{"formula": "calomel (mercurous chloride)", "case": "using the r2SCAN-rVV10 relaxed structure", "xc": "CAM-B3LYP", "calculated Eg (direct) [eV]": 6.58}
{"formula": "CsBi4Te6", "sg": "C2/m", "xc": "PBE0", "enthalpy of formation [eV per atom]": -0.42}
{"formula": "K3NaSn3Se8", "sg": "P4/nbm, tetragonal", "xc": "GGA-PBE", "cell length a [Å]": 8.371, "unit cell dimension c [Å]": 13.923}
{"formula": "FeSi-type PtAl", "xc": "r²SCAN", "cell length a [Å]": 4.875, "experiment": "a = 4.866 Å (FeSi type)"}
{"formula": "RuO2", "sg": "P42/mnm", "xc": "r2SCAN+D3", "spin moment at the Ru site [μB]": 0.74}
{"formula": "C15 YIr2", "sg": "Fd-3m, cubic", "xc": "MS2", "mean atomic volume [A^3/atom]": 17.6, "experiment": "volume = 17.75 Å³/atom (diffraction)"}
{"formula": "Sr(NO3)2", "sg": "Pa-3", "xc": "vdW-DF-cx", "mean atomic volume [A^3/atom]": 13.0, "experiment": "volume = 13.23 Å³/atom (diffraction)"}
{"formula": "NaCl-type barium telluride", "case": "using the r2SCAN-rVV10 relaxed structure", "xc": "CAM-B3LYP", "calculated E_gap [eV]": 4.94}
{"formula": "Heusler Mn2VGa", "sg": "Fm-3m", "xc": "GGA-PBE", "net magnetization [μB per atom]": 0.49, "experiment": "saturation moment per atom = 0.415 μB (L2_1)"}
{"formula": "wolframite-type magnesium tungstate", "sg": "P2/c, monoclinic", "case": "structure from r2SCAN relaxation", "xc": "r2SCAN with independent particles and HSE06's gap, where absorption reaches 1 per μm", "remark": "by direct transitions alone, 0.08 eV above the indirect gap", "calculated optical band gap [eV]": 4.95, "experiment": "band gap = 4.06 eV (wolframite, monoclinic)"}
{"formula": "Ti2InC", "sg": "P6_3/mmc, hexagonal", "xc": "rVV10", "compression modulus [GPa]": 127, "experiment": "bulk modulus = 148 GPa (MAX phase)"}
{"formula": "tungsten oxytetrachloride", "sg": "I4, tetragonal", "xc": "PBE0", "mean atomic volume [A^3/atom]": 30.7, "experiment": "volume = 23.94 Å³/atom (diffraction)"}